Compound  Space group  Case  Functional  Result  measured
Al6NP4As  P3m1  -  BEEF-vdW  formation energy -0.56 eV/atom  -
LaOs₂Zn₂C  P4/mmm, No. 123  -  PBEsol  density of states within about 0.2 eV of the Fermi level 0.545 states/eV per atom; shear modulus (Hill average) 103.0 GPa; Young's modulus (Hill average) 259.9 GPa; elastic constant C11 414.1 GPa; elastic constant C12 110.3 GPa; elastic constant C13 95.74 GPa  -
In₄CO₄  Cmc2₁, No. 36  -  SevenNet-l3i5 (machine-learned potential)  lowest optical phonon at the zone centre (negative if imaginary) 48.46 cm⁻¹  -
MnO₂ (manganese dioxide)  Pnnm, No. 58  +1% (001) biaxial strain  PBEsol  volume 9.1 Å³/atom  unstrained MnO2 (P42/mnm): volume = 9.25 Å³/atom (diffraction)